{"compound": "Na4Si23", "space_group": "Pm-3n", "method": "r2SCAN", "calculated Eg [eV]": 0.00, "experimental value": "band gap 0 eV (type-I clathrate, metallic, no gap)"}
{"compound": "Pd5CuGa6", "space_group": "Cmmm", "method": "r2SCAN", "unscreened Drude plasma energy [eV]": 6.41, "minimum unscreened plasma energy over polarizations [eV]": 5.78, "position of the lowest plasmon resonance [eV]": 13.39, "localised surface plasmon Q factor (−ε1/ε2) for 633 nm light": 0.59, "solar-weighted absorptance of an optically thick sample [%]": 30, "visible light transmittance of a 10 nm film [%]": 32}
{"compound": "BaHfOS₂", "space_group": "P4/mmm", "method": "r2SCAN", "mean Ba Bader volume [Å3]": 25.2, "mean Hf Bader volume [Å3]": 11.4, "mean O Bader volume [Å3]": 15.8, "mean S Bader volume [Å3]": 27.2}
{"compound": "P₃Sc₃Zr", "space_group": "P2₁3", "method": "r2SCAN", "remark": "metallic, and in good metals electrons carry most of the heat", "B/G ratio": 1.90, "longitudinal sound velocity vL [km/s]": 6.79, "sound velocity vT (shear mode) [km/s]": 3.78, "Debye sound velocity vD [km/s]": 4.21, "ΘD [K]": 480, "minimal lattice thermal conductivity (k_min) [W m-1 K-1]": 1.2}